Crystal, Symmetry, System, Theory, Remark, Result, measured
In3Ga2AlN6, P3m1, -, PET-OMat-S+D3(BJ) (machine-learned potential), without LO-TO splitting, highest zone-center phonon 738 cm⁻¹, -
2H-tungsten(IV) selenide, -, ε_biax = -2.25% in the (0001) plane, r2SCAN+rVV10, -, lowest optical phonon at the zone centre (negative if imaginary) 22.02 cm⁻¹, -
PbAlGeH, P3m1, -, PBE, -, volume 19.5 Å³ per atom, -
WCr3N4, P-6m2, -, MS2, doubtful, volume 8.6 Å³ per atom, -
EuCoGe2, Immm, -, PBE+U, -, volume 19.5 Å³ per atom, -
arsenic(III) selenide (As2Se3), C2/m, "under uniaxial strain of +2% in the [001] direction, other dimensions fixed", LDA, -, electron effective mass 0.21 electron masses, unstrained As2Se3 (phase not stated): electron mass = 0.36 m_e
scandium orthotantalate (ScTaO4), Cmc21, under uniaxial strain of +1.2% in the [100] direction, PBE, -, volume 13.1 Å³ per atom, -
SrCu2B2O6, I4/mcm, -, PBE, not the ground state, formation energy -1.87 eV per atom, -
alpha-Zr2N2S, -, ε_biax = -2.4% in the (11-20) plane, PBEsol, -, volume 13.9 Å³ per atom, unstrained Zr2N2S (P-3m1): volume = 14.43 Å³/atom (diffraction)
WSeTe, -, "sheet, +0.5% biaxial strain in its plane", PET-OMat-S (machine-learned potential), -, lowest optical phonon at the zone centre (negative if imaginary) 135.9 cm⁻¹, -
MoTe2, -, sheet, PBE, -, lattice constant a 3.545 Å; mean distance to the nearest neighbour 2.730 Å; height between the outermost atoms 3.612 Å; shortest distance from Te to its first shell of neighbours 2.730 Å; longest distance from Te to its first shell of neighbours 2.730 Å, -
wurtzite aluminium antimonide, -, -, PBE+D3(BJ), without LO-TO splitting, highest zone-center phonon 324 cm⁻¹, AlSb (F-43m): highest zone-centre phonon = 319 cm⁻¹ (infrared reststrahlen reflectivity)
LaAlO3, I4/mcm, +1% biaxial strain in the (001) plane, PBE, -, volume 11.3 Å³ per atom, unstrained LaAlO3 (Pm-3m): volume = 11.11 Å³/atom (diffraction)
Sr2ZrNbO6, P4/mmm, at 4 GPa, revPBE, -, density of states within about 0.2 eV of the Fermi level 0.223 states/eV per atom, -
Au6GaAlF12, R-3m, -, PBEsol, -, formation energy -1.23 eV per atom, -
Sc5InN6, C2/m, ε_biax = +1.6% in the (001) plane, PBE, -, "energy relative to the unstrained cell 6.569 meV/atom; mean in-plane stress, positive in tension 5.536 GPa", -
K2Au2I3Br3, Fmm2, -, PBE, -, electron effective mass 0.19 electron masses, -
Cs4BiTaF12, P-3m1, -, PBEsol, -, formation energy -2.93 eV per atom, -
CaIrO3, Cmcm, -0.8% biaxial strain in the (001) plane, PBEsol, -, magnetic moment 0.10 μB per atom, "unstrained CaIrO3 (Cmcm): saturation moment per atom = 0.008 μB (polycrystal, 5 K, SQUID magnetometry)"
Li2HfTeO6, R3, -, HSE06, -, calculated smallest direct gap 5.356 eV, -
AuCuPd, P2/m, -, PBEsol, -, volume 14.5 Å³ per atom, -
SnHfSiO6, P2, "(001) plane strained biaxially by +2%, remaining dimensions unchanged", PBE, -, mean distance to the nearest neighbour 1.783 Å; shortest distance from Hf to its first shell of neighbours 1.949 Å; longest distance from Hf to its first shell of neighbours 1.960 Å, -
Mg2SnGeN4, Pc, +1% uniaxial strain along [001], PBEsol, -, electron effective mass 0.20 electron masses, -
rock-salt hafnium(IV) carbide, Fm-3m, -, PBE, -, volume 12.6 Å³ per atom, -
ZrSi3O8, Fmm2, ε_biax = -1.5% in the (100) plane, rigid-ion Morse (force field), -, "energy relative to the unstrained cell 3.602 meV/atom; mean in-plane stress, positive in tension -1.780 GPa", -
Al4PAsSb2, P3m1, -, PBEsol, -, shear modulus (Hill average) 32.51 GPa; Young's modulus (Hill average) 83.27 GPa; elastic constant C11 110.4 GPa; elastic constant C12 42.45 GPa; elastic constant C13 33.18 GPa, -
NaAgF2, P4/mmm, -, BLYP, -, shear modulus (Hill average) 18.62 GPa; Young's modulus (Hill average) 50.03 GPa; elastic constant C11 71.88 GPa; elastic constant C12 47.38 GPa; elastic constant C13 39.19 GPa, -
Sr2HfSnO6, P4/m, P = 12 GPa, HSE06@PBE, -, calculated band gap 6.01 eV, -
Sc3Al2InN6, P-1, P-1 order with 36% unlike pairs, PBE0, -, calculated band gap 3.26 eV, -
Co3NiSiPb, P3m1, -1% uniaxial strain along [0001], MACE-MPA-0 (machine-learned potential), -, "energy relative to the unstrained cell 0.058 meV/atom; uniaxial stress, positive in tension -0.124 GPa", -
Rb2Ag8Te3Se3, Pmm2, -, PBEsol, -, density of states within about 0.4 eV of the Fermi level 0.350 states/eV per atom, -
AlB5N6, Amm2, P = 1.5 GPa, rev-vdW-DF2, -, volume 9.4 Å³ per atom, -